CoCuAl₂ (space group P2₁, no. 4) by PBEsol → mean distance from Cu to its 13 nearest neighbours 2.648 Å
Ir₄NiCu₃ (space group P2, no. 3) by MACE-MPA-0 (machine-learned potential) → shear modulus (Hill average) 90.92 GPa, Young's modulus (Hill average) 242.2 GPa, highest zone-centre vibration of the computed cell 214.2 cm⁻¹, Poisson's ratio (Hill average) 0.332, longitudinal speed of sound in a polycrystal 4.760 km/s, transverse speed of sound in a polycrystal 2.386 km/s
tin diselenide (SnSe₂) (space group I4̄2d, no. 122) by SevenNet-l3i5 (machine-learned potential) → volume 34.3 Å³/atom; vs measured: SnSe2 (P-3m1): volume = 25.73 Å³/atom (diffraction)
TiTa₂VC₂ (space group Pm, no. 6) by PBE → formation energy -0.61 eV/atom
AlInGa₂Sb₄ (space group P4̄m2, no. 115), (1+1) SL by revPBE+D3(BJ) → computed band gap 0.00 eV
SnSSe, nanosheet, bilayer, 180° twist, Se on top of Se by PBEsol+D3(BJ)+SOC (remark: doubtful) → electron affinity 5.57 eV
In2NAs (space group P3m1) by MACE-MPA-0 (machine-learned potential) → formation energy 0.08 eV/atom
Sb2SeTe2, sheet by r²SCAN+D3(BJ) (remark: doubtful) → electron affinity 4.04 eV
WSeTe, nanosheet, bilayer, parallel stacking, Te over Se by PBE+D3(BJ) (remark: doubtful) → ionization energy 5.26 eV
zirconium ditelluride (ZrTe₂), nanosheet by r2SCAN → work function 4.93 eV
CoNi₂Cu₃ (space group P3m1, no. 156) by PBEsol → density of states within about 0.4 eV of the Fermi level 0.889 states/eV per atom, spin polarisation near the Fermi level -43.42 %, largest spin moment on one atom 1.583 μB
Ta₂Nb₂C₂TeS (space group Pmm2, no. 25), (1+1) SL by PBE → mean distance from S to its 6 nearest neighbours 2.507 Å
Ti2Pt2SiGe (space group P-4m2), 1 + 1 superlattice by LDA (remark: doubtful) → mean electron effective mass 0.52 m_e
NbWMo6 (space group Pmmm), 2 + 2 superlattice by optB88-vdW → formation energy -0.04 eV/atom
HfZrNb₂N₄ (space group Pmm2, no. 25), (1+1) SL by PET-OMat-S (machine-learned potential) → formation energy -1.41 eV/atom
Ga₂Al₂AsP₂Sb (space group Pm, no. 6) by PET-MAD-S 1.6 (machine-learned potential) → volume 23.1 Å³/atom
InGa2AlAs4 (space group Pm) by PBEsol+D3(BJ) → mean electron effective mass 0.03 m_e
PdRh (space group Pmmm), 3 + 3 superlattice by PET-OMAD-S (machine-learned potential) → volume 14.0 Å³/atom
sodium niobate (NaNbO₃) (space group Amm2, no. 38) by PBEsol → mean electron effective mass 0.49 m_e
FeCoPtNi (space group Pmmm) by BLYP → net magnetic moment 1.43 μB/atom; vs measured: FeCoPtNi (alloy, Fm-3m): saturation moment per atom = 1.452 μB (50 K, isothermal magnetization)
cubic cesium lead bromide (space group Pm3̄m, no. 221) by r2SCAN → hole mass (harmonic mean over directions) 0.178 m_e; vs measured: CsPbBr3 (Pnma): hole mass = 0.26 m_e (angle-resolved photoelectron spectroscopy)
Pb₃CdS₄ (space group R3̄m, no. 166) by PET-OMat-S (machine-learned potential) → bulk modulus 56 GPa
Pb₄GeCSn₂ (space group P4̄m2, no. 115), (2+2) SL by PBEsol → formation energy 0.68 eV/atom
Cd₂Zn₂TeSe₂S (space group R3m, no. 160), (1+1) SL by SevenNet-l3i5+D3(BJ) (machine-learned potential) → shear modulus (Hill average) 14.36 GPa, Young's modulus (Hill average) 39.45 GPa, elastic constant C11 73.65 GPa, elastic constant C12 41.85 GPa, elastic constant C13 37.23 GPa, elastic constant C33 89.76 GPa
CrPCl, nanosheet, bilayer, parallel stacking, P over Cl by HSE06 → net magnetic moment 0.67 μB/atom
LaPd₂Ga₂ (space group P4/nmm, no. 129) by rVV10 → density of states within about 0.4 eV of the Fermi level 0.701 states/eV per atom
RbNaH₂O₂ (space group Pm, no. 6) by PBEsol → mean electronic relative permittivity 2.332
Ti4Ta2AlCrC4 (space group P-3m1), 2 + 2 superlattice by PBEsol → density of states within about 0.4 eV of the Fermi level 0.447 states/eV per atom, spin polarisation near the Fermi level 2.82 %, largest spin moment on one atom 2.296 μB
Co₂Pd₂GeSi₃ (space group Pm, no. 6) by LDA → volume 13.0 Å³/atom
gallium selenide (GaSe), nanosheet, parallel bilayer, Se-on-Se stacking by MACE-MPA-0+D3(BJ) (machine-learned potential) → binding energy of the two layers 0.168 J/m²
MoS2, sheet, two layers, turned 180°, S over Mo by MACE-MPA-0+D3(BJ) (machine-learned potential) → binding energy of the two layers 0.555 J/m²
cadmium chloride (CdCl₂), nanosheet, 2L, θ = 0°, Cl aligned over a deeper Cl atom by LDA → computed band gap 3.47 eV